According to mBEEF, HfMoSn2Se8 in C2/m ((010) biaxial strain, ε = -2.25%) has a density of states N(E) averaged over approximately EF ± 0.4 eV of 0.364 states/eV per atom, a spin polarization near the Fermi level of 45.67 % and a largest on-site spin moment of 1.863 Bohr magnetons.

According to optPBE-vdW, ScMnGe in Pnma (remark: not the ground state) has a density of states N(E) averaged over approximately EF ± 0.4 eV of 0.953 states/eV per atom, a spin polarization near the Fermi level of -20.66 %, a largest on-site spin moment of 2.473 Bohr magnetons and an energy per atom referenced to the P-62m structure of 30.51 meV/atom.

At the MS2 level, L10 RhMn in P4/mmm (lattice fixed to that of PtMn) shows a density of states N(E) averaged over approximately EF ± 0.4 eV of 1.187 states/eV per atom and a largest on-site spin moment of 3.680 Bohr magnetons. In experiments on unstrained RhMn (tetragonal CuAu (L1_0) type, P4/mmm), the ordered moment is 2.3 μB (for Mn, 77 K, neutron diffraction).

According to rVV10, Mo2NbSnS8 in Amm2 (uniaxial strain ∥ [001]: -1.6%) has a density of states N(E) averaged over approximately EF ± 0.4 eV of 0.453 states/eV per atom, a ΔE vs. the undeformed cell of 1.458 meV/atom and a uniaxial stress σ (positive in tension) of -1.437 GPa.

At the GGA-PBEsol level, MnCo3Al2Ga2 in P4/mmm (ordering with P4/mmm symmetry, 25% of pairs unlike) shows a density of states N(E) averaged over approximately EF ± 0.4 eV of 0.537 states/eV per atom, a spin polarization near the Fermi level of -7.15 %, a largest on-site spin moment of 2.272 Bohr magnetons and an energy relative to the P4/mmm ordering with 8% unlike pairs of -1.288 meV/atom.

At the r2SCAN+D3(BJ) level, ordered Cs0.75Rb0.25GaH in Pm shows a density of states N(E) averaged over approximately EF ± 0.4 eV of 0.241 states/eV per atom.

At the GGA-PBEsol level, Cu2CrSiSe4 in Pmn21 (ε_biax = +3.6% in the (100) plane, all other strains zero) shows a density of states N(E) averaged over approximately EF ± 0.4 eV of 0.425 states/eV per atom, a spin polarization near the Fermi level of 95.77 %, a largest on-site spin moment of 3.397 Bohr magnetons, a ΔE vs. the undeformed cell of 24.03 meV/atom and an average in-plane stress (tensile positive) of 4.833 GPa.

According to r²SCAN, ordered Ba2.5Sr0.5LaCd4 in I4/mmm has a density of states N(E) averaged over approximately EF ± 0.4 eV of 0.828 states/eV per atom.

According to AM05+SOC, UWB4 in Cmmm (remark: doubtful: the average over energy may be far from the value at the Fermi level itself, and can even change the other way) has a density of states N(E) averaged over approximately EF ± 0.4 eV of 0.794 states/eV per atom.

At the r2SCAN+D3(BJ) level, HfTaW6S12Se4 in Imm2 (under an applied pressure of 0.5 GPa) shows a density of states N(E) averaged over approximately EF ± 0.4 eV of 0.164 states/eV per atom.

At the DFT-LDA level, VFeAs2 in Pmc21 (magnetic moments in a 90° spiral) shows a density of states N(E) averaged over approximately EF ± 0.4 eV of 0.937 states/eV per atom, a largest on-site spin moment of 0.818 Bohr magnetons and an energy difference E − E(ferromagnetic start) of 20.97 meV per Fe atom.

At the SCAN level, PtMn in P4/mmm (remark: doubtful: the run may have ended in a false, metastable or unconverged electronic or spin state) shows a density of states N(E) averaged over approximately EF ± 0.4 eV of 0.364 states/eV per atom.

At the TM level, Sr3Sc2ZrO9 in P-3m1 (lattice fixed to that of Ba3Sc2ZrO9) shows a density of states N(E) averaged over approximately EF ± 0.4 eV of 0.739 states/eV per atom.

At the rev-vdW-DF2 level, Ga3B3N4P2 in P3m1 shows a density of states N(E) averaged over approximately EF ± 0.4 eV of 0.101 states/eV per atom.

At the GGA-PBEsol level, Zr8Co3Cu in C222 ((010) biaxial strain, ε = +0.5%) shows a density of states N(E) averaged over approximately EF ± 0.4 eV of 1.209 states/eV per atom, a ΔE vs. the undeformed cell of 0.309 meV/atom and an average in-plane stress (tensile positive) of 0.494 GPa.

At the SCAN level, 4Hb-tantalum diselenide in P63/mmc shows a density of states N(E) averaged over approximately EF ± 0.4 eV of 0.531 states/eV per atom.

At the GGA-PBEsol level, C12H16Cl2AuN4O2 in P-1 (remark: doubtful: a missing or small moment may come from starting with too little spin, or none) shows a density of states N(E) averaged over approximately EF ± 0.4 eV of 0.074 states/eV per atom.

At the GGA-PBEsol level, Y6AsP4Bi in C2/m (+1.6% uniaxial strain along [001], other dimensions held) shows a density of states N(E) averaged over approximately EF ± 0.4 eV of 0.164 states/eV per atom, a ΔE vs. the undeformed cell of 2.645 meV/atom and a uniaxial stress σ (positive in tension) of 2.278 GPa.

At the HSE level, Ni6CuAgGa4 in I4/mmm ((100) biaxial strain, ε = +1%) shows a density of states N(E) averaged over approximately EF ± 0.4 eV of 0.328 states/eV per atom, a ΔE vs. the undeformed cell of 2.035 meV/atom and an average in-plane stress (tensile positive) of 2.468 GPa.

According to DFT-LDA, Ru2In3Pb in Fmmm has a density of states N(E) averaged over approximately EF ± 0.4 eV of 0.604 states/eV per atom.

According to BLYP, ordered HfVSi0.5Ge0.5 in Cmmm has a density of states N(E) averaged over approximately EF ± 0.4 eV of 0.605 states/eV per atom.

According to DFT-LDA, Co3Ni3Ge2Si4 in Pm (remark: doubtful: the average over energy may be far from the value at the Fermi level itself, and can even change the other way) has a density of states N(E) averaged over approximately EF ± 0.4 eV of 0.526 states/eV per atom.

According to GGA-PBEsol, HfV2C2 in Imm2 has a density of states N(E) averaged over approximately EF ± 0.4 eV of 0.591 states/eV per atom and a total-energy difference E − E(ordered Immm) of 174.8 meV/atom.

At the DFT-LDA level, Sr3Fe2O4Cl2 in I4/mmm shows a density of states N(E) averaged over approximately EF ± 0.4 eV of 0.440 states/eV per atom, a spin polarization near the Fermi level of -71.44 % and a largest on-site spin moment of 2.976 Bohr magnetons. As measured, Sr3Fe2O4Cl2 (I4/mmm) has an ordered moment of 2.82 μB (for Fe).